DFT results

According to HSE06 with spin-orbit coupling where it matters, averaged at 300 K, over all directions, Th<sub>3</sub>AsN<sub>3</sub> [R-3, no. 148] has a mean hole mass in HSE06 of 1.97 mₑ.

At the B3LYP level, Cu<sub>7</sub>LiP<sub>8</sub>N<sub>16</sub> [I-4, no. 82] shows a volume of 10 Å³/atom.

According to the study of doping limits (r2SCAN, against HSE06's band edges), BaAg2SnS4 [I222] has a n-type doping limit below the conduction-band bottom of 0.70 eV, a p-type doping limit above the valence-band top of -1.00 eV and a higher doping limit of 0.70 eV.

According to r2SCAN, Al at an interstitial site (Al<sub>i</sub>) in Zn<sub>3</sub>Zr<sub>3</sub>N [Fd-3m, no. 227] has a change of the cell's net moment with one Al atom added of 0.00 μB.

At the the study of a defect (r2SCAN, against HSE06's band edges) level, a Sc atom occupying a Ti lattice site (ScTi) in Ti<sub>2</sub>Ga<sub>2</sub>O<sub>7</sub> [P2<sub>1</sub>/c, no. 14] shows a defect's formation energy in mid-gap, under the growth that favours it of 0.88 eV.

According to r2SCAN, pyrochlore Nd<sub>2</sub>Ce<sub>2</sub>O<sub>7</sub> has a density of 6.65 g/cm³ and an energy above competing phases of 55 meV/atom.

When Ca2RuO4 (Pbca) is measured, the volume is 12.69 Å³/atom (diffraction). According to r2SCAN, dicalcium ruthenate [Pbca, no. 61] has a volume of 13 Å³/atom.

Experiment gives FeBO3 (R-3c) a density of 4.28 g/cm³ (trigonal, 298 K, X-ray density). According to r2SCAN, calcite-type ferric borate [R-3c, no. 167] has a density of 4.26 g/cm³, an energy above competing phases of 1 meV/atom and a cohesive energy of 5.99 eV/atom.

Experimentally, HfO2 (phase not stated) has an electronic permittivity of 4 (from refractive index squared). According to r2SCAN, hafnium dioxide [Pca2<sub>1</sub>, no. 29] has an electronic permittivity of 4.70, a lowest optical vibration at Γ of 122 cm⁻¹ and a highest vibration at Γ, with the longitudinal shift of 789 cm⁻¹.

According to r2SCAN, GaMgTm [P-62m, no. 189] has a formation energy of -0.6 eV/atom.

At the r2SCAN level, the (001) facet of cubic V<sub>2</sub>AlO<sub>4</sub> shows an adsorption energy of whole CH4 in r2SCAN of -0.17 eV.

At the r2SCAN level, Mg6AgTl [P-6m2] shows a density of 4.54 g/cm³, an energy above competing phases of 21 meV/atom, a cohesive energy of 1.98 eV/atom and a states at Fermi level of 0.30 per eV per atom.

At the r2SCAN level, ScTiSn [I4/mmm] shows a density of 5.38 g/cm³, an energy above competing phases of 17 meV/atom, a cohesive energy of 4.56 eV/atom and a states at Fermi level of 0.60 per eV per atom.

According to r2SCAN, InAg<sub>4</sub>Li<sub>4</sub> [P-3m1, no. 164] has a bulk modulus of 48 GPa.

At the r2SCAN level, a neutral missing O atom (VO) in rhombohedral double perovskite BiBa<sub>2</sub>SbO<sub>6</sub> shows a change of the net moment by a vacancy of 0.00 μB.

According to r2SCAN+rVV10, SnK<sub>2</sub>Te<sub>5</sub> [I4/mcm, no. 140] has a volume of 34 Å³/atom.

At the r2SCAN level, the (0001) surface of Pt2S3 [R-3m] shows an adsorption energy of O by r2SCAN of 1.61 eV, an adsorption energy of OH by r2SCAN of 1.94 eV and an adsorption energy of O less that of OH by r2SCAN of -0.34 eV.

According to r2SCAN+rVV10, CaPd4Al8 [I4/mmm] has a density of 5.43 g/cm³, an energy above competing phases of 32 meV/atom, a cohesive energy of 4.54 eV/atom and a states at Fermi level of 0.26 per eV per atom.

According to r2SCAN, Al31ReO48 [R3] has a bulk modulus of 255 GPa.

According to r2SCAN+rVV10, WV<sub>7</sub>Cu<sub>16</sub>Cs<sub>8</sub>Se<sub>32</sub> [P1, no. 1] (remark: the magnetic order is undecided) has a net magnetic moment of 0.0 μB/atom.

According to r2SCAN+U, K2Fe4O7 [P-31m] has a bulk modulus of 126 GPa.

According to r2SCAN, Er2ZnS4 [Pnma] (remark: 4f levels left out) has a calculated least direct gap of 2.76 eV.

At the the study of a defect in HSE06 (with r2SCAN's lattice and size correction) level, N on Si's site in BeZnSi2P4 [I-4] shows a defect's donor level by HSE06, below the conduction-band bottom of 1.42 eV, a defect's acceptor level by HSE06, above the valence-band top of 1.13 eV and a defect's deepest level by HSE06, from the nearer band edge of 0.83 eV.

According to r2SCAN, SnNb<sub>2</sub>B [P6<sub>3</sub>/mmc, no. 194] has a density of 7.97 g/cm³, an energy above competing phases of 29 meV/atom, a cohesive energy of 6.06 eV/atom and a states at Fermi level of 0.50 per eV per atom.